Al2SrAs2 (R-3m) by RPA@r²SCAN -> ΔE_f -0.8 eV/atom
MoInN2 (R-3m) by RPA@r²SCAN (remark: doubtful: it includes the strain energy of another functional's geometry) -> ΔE_f 0.2 eV/atom
TaHfS3Te (P3m1) by r²SCAN (remark: doubtful: it includes the strain energy of another functional's geometry) -> ΔE_f -1.2 eV/atom
Pt4P2O9 (Pnma) by PBEsol -> ΔE_f -1.0 eV/atom
InCuMgTe3 (Cm) by PBEsol -> ΔE_f -0.4 eV/atom
Cu2ZnSnS4 (Pmc21) by PBEsol -> ΔE_f -0.5 eV/atom [measured: Cu2ZnSnS4 (I-4): formation enthalpy -467.6 kJ/mol]
MnPSiO (Pmc21) by PBEsol -> ΔE_f -0.8 eV/atom
CdGeTe2 (P4/mmm) by PBEsol -> ΔE_f -0.2 eV/atom
AgPdSc2 (Fm-3m) by PET-OMat-S (machine-learned potential) -> ΔE_f -0.6 eV/atom
ordered Zn0.5Hg0.5S0.25Te0.75 (P3m1) by r²SCAN -> ΔE_f -0.4 eV/atom
YLaK2O4 (P2/m) by SevenNet-0+D3(BJ) (machine-learned potential) -> ΔE_f -2.8 eV/atom
LaNi4Ge (Cmmm) by MACE-MPA-0 (machine-learned potential) -> ΔE_f -0.5 eV/atom